DFT results

With DFT-r2SCAN, we obtain for Bi2ThSbO4F5 (space group P21/m) an E_f of -2.64 eV atom⁻¹.
With r2SCAN+U, we obtain for LiCuCr2O4 (space group P-3m1) an E_f of -2.08 eV atom⁻¹.
With DFT-r2SCAN, we obtain for Cs3NbTe4 (space group P-42_1c) an E_f of -1.04 eV atom⁻¹.
Calculations on CsLi4Cl5 (space group F-43m) with DFT-PBE yield an E_f of -1.80 eV atom⁻¹.
Calculations on Sr2GaOsO6 (space group C2) with r2SCAN+rVV10 yield an E_f of -2.35 eV atom⁻¹.
With HSE06+D3, we obtain for TiOI2 (space group Imm2) an E_f of -1.57 eV atom⁻¹.
Calculations on Eu2SnS4 (space group Ama2) with DFT-PBE yield an E_f of -1.38 eV atom⁻¹.
With r2SCAN+rVV10, we obtain for zircon-type europium phosphate an E_f of -3.03 eV atom⁻¹. Experiment gives EuPO4 (P21/c) a formation enthalpy of -1870 kJ/mol (powder, 298 K, oxide melt solution calorimetry).
Calculations on LuAuO2 (space group R-3m) with DFT-r2SCAN yield an E_f of -2.40 eV atom⁻¹.
Calculations on NaCo4F10 (space group C2/c) with r2SCAN+U yield an E_f of -2.37 eV atom⁻¹.
Calculations on MnFeP (space group Pm) with DFT-r2SCAN yield an E_f of -0.37 eV atom⁻¹.
With DFT-PBEsol, we obtain for ScRh2Pb (space group Fm-3m) an E_f of -0.59 eV atom⁻¹.
Calculations on Sr2CoAlO5 (space group Cc) with DFT-r2SCAN yield an E_f of -2.68 eV atom⁻¹.
Calculations on NaSrSb (space group P-62m) with BEEF-vdW yield an E_f of -0.85 eV atom⁻¹.
Calculations on Ti2Nb (space group I4/mmm) with DFT-PBE yield an E_f of 0.06 eV atom⁻¹.
With DFT-r2SCAN, we obtain for cerium oxyfluoride (space group P4/nmm) an E_f of -4.08 eV atom⁻¹.
With r2SCAN+rVV10, we obtain for vacancy-ordered double perovskite Rb2PdCl6 (space group Fm-3m) an E_f of -1.50 eV atom⁻¹.
Calculations on Lu3Pt3AlSi2 (space group P-62m) with DFT-r2SCAN yield an E_f of -1.21 eV atom⁻¹.
Calculations on Ce2UO6 (space group P-3m1) with DFT-r2SCAN yield an E_f of -3.76 eV atom⁻¹.
Calculations on LiScS2 (space group R-3m) with r2SCANh yield an E_f of -2.06 eV atom⁻¹.
With DFT-r2SCAN, we obtain for Sc4N2S3 (space group Pnna) an E_f of -2.08 eV atom⁻¹.
Calculations on beryllium arsenide (space group I-42d) with DFT-r2SCAN yield an E_f of -0.17 eV atom⁻¹.
With DFT-PBE, we obtain for HfTaCo (space group Fddd) an E_f of -0.24 eV atom⁻¹.
With r2SCAN+rVV10, we obtain for Bi2Th3O8I2 (space group I4/mmm) an E_f of -2.97 eV atom⁻¹.